Calculated properties

At the r2SCAN level, the (001) surface of zirconium nitride (Zr2N) (I41/amd, no. 141) (film thickness 7.1 Å) shows a ⟨dNN⟩ of 2.234 Å, a film thickness measured between the outermost atomic centers of 4.994 Å and a shortest interatomic distance d_min of 2.173 Å.

At the r2SCAN level, Ba3SeTe2 (P-3m1, no. 164) shows an atomic volume of 41.5 A^3/atom.

At the rVV10 level, a Pt dopant on a Zr site (Pt_Zr) in 1T-ZrTe2 (P-3m1, no. 164) (1 in every 9 substituted) (remark: doubtful) shows a DOS within ~0.4 eV of EF of 0.348 states/eV per atom.

According to HSE06, the (11-20) surface of silver indium selenide (AgInSe2) (R-3m, no. 166) (film thickness 3.9 Å) has a calculated minimum vertical band gap of 3.301 eV. Experiment gives bulk AgInSe2 (chalcopyrite, I-42d) a band gap of 1.2 eV (298 K).

At the PBEsol level, silver palladium oxide (Ag2PdO2) (Immm, no. 71) shows an atomic volume of 13.3 A^3/atom. Experiment gives it a volume of 13.56 Å³/atom (diffraction).

At the HSE06 level, Sn substituting for Pb (8-fold site) in PbZrO3 (Pbam) (1 in 8) shows a ΔE_sub of 0.20 eV.

According to r2SCAN, LaYRu4 intermetallic (F-43m, no. 216) has a DOS within ~0.4 eV of EF of 1.267 states/eV per atom.

According to GAM, the (100) surface of potassium copper oxide (KCuO2) (Cmcm, no. 63) (film thickness 8.9 Å) has an electron affinity of 3.24 eV.

At the OFR2 level, an Al dopant on a Ge site (Al_Ge) (site 1 of 2) in ordered Y4Ge2.5Sn0.5 (I-4, no. 82) (20% Al substitution) shows a DOS within ~0.4 eV of EF of 0.503 states/eV per atom.

At the PBEsol level, a neutral Pd vacancy (V_Pd) in PdCu6 intermetallic (R-3m, no. 166) (28-atom supercell, Cu-rich conditions) shows a defect formation energy of 1.17 eV.

According to r2SCAN, L12 Ni3Ge has an E_f of -0.24 eV per atom. Measurements on it find a formation enthalpy of -117 kJ/mol, or -0.303 eV/atom.

At the rVV10 level, a nanosheet of hafnium titanium telluride (HfTi2Te6) (P-31m, no. 162) (1 monolayer) shows an E_f of -0.55 eV per atom.

According to r²SCAN+SOC, a Cd dopant on a Mg site (Cd_Mg) (next to 4 Ir and 10 Mg) in Mg6Ir2Ag intermetallic (P-3m1, no. 164) (1 in every 24 substituted) (remark: doubtful: it includes the strain energy of another functional's geometry) has a ΔE_sub of 0.17 eV.

According to LDA, Ge2BiGaTe5 (R3m, no. 160) has a DOS within ~0.4 eV of EF of 0.376 states/eV per atom.

At the PBEsol level, Ti6CuAlGa (P-6) shows a bulk elastic modulus of 130 GPa.

According to PBEsol, Ba2SO (Pnnm, no. 58) has an atomic volume of 26.3 A^3/atom.

According to TM, a neutral Ta interstitial in TaNb4VC3 (P3m1) (36-atom cell, from the pure elements) (remark: doubtful: it includes the strain energy of another functional's geometry) has a defect formation energy of 7.39 eV.

At the r2SCAN level, GaAl4As2Sb3 (Cm) shows an E_f of -0.37 eV per atom.

At the HSE06 level, Co25Pb2 intermetallic (I4/mmm, no. 139) (pair arrangement: intermediate) (remark: doubtful: the cells may be in different spin or electronic states, so their differences needn't come from the stated change) shows a DOS within ~0.4 eV of EF of 0.277 states/eV per atom, a spin polarization ratio near the Fermi energy of -12.44 %, a total magnetization of the cell of 47 μ_B and a maximum site-projected spin moment of 2.108 μ_B.

According to HSE06, a Cr dopant on a Zn site (Cr_Zn) in copper zinc tin sulfide (Cu2ZnSnS4) (I-4, no. 82) (1 in every 4 substituted) has a calculated largest gap near EF of 0.254 eV, a calculated occupied-unoccupied gap of 0.000 eV, a total magnetization of the cell of 3.999 μ_B and a maximum site-projected spin moment of 3.731 μ_B.

According to PET-OMAD-S (machine-learned potential), ScTa6Nb2 intermetallic (Immm, no. 71) has a Voigt–Reuss–Hill shear modulus of 19.15 GPa, a VRH-averaged elastic modulus E of 54.98 GPa, a highest Gamma-point phonon wavenumber of the calculated cell of 211.8 cm^-1, an energy of mixing ΔE_mix (reference states: ScNb8 and ScTa8, both in space group I4/mmm) of 5.440 meV per atom, a Poisson's ratio (Voigt–Reuss–Hill average) of 0.435 and a vL (polycrystal) of 3.525 km s⁻¹.

At the WC level, the (010) surface of barium ruthenium cobalt oxide (BaRuCoO5) (C2/c, no. 15) (film thickness 9.3 Å) (remark: doubtful: it includes the strain energy of another functional's geometry) shows a surface formation energy of 1.67 J/m².

At the r2SCAN level, strontium gallium oxide (SrGa2O4) (I-42d, no. 122) shows an a of 7.731 Å and a c-axis length of 6.269 Å.

According to r²SCAN+D3(BJ)-ATM, a Ge dopant on a C site (Ge_C) in Si2C (I41/amd, no. 141) (1 in every 10 substituted) has a ΔE_sub of 0.71 eV.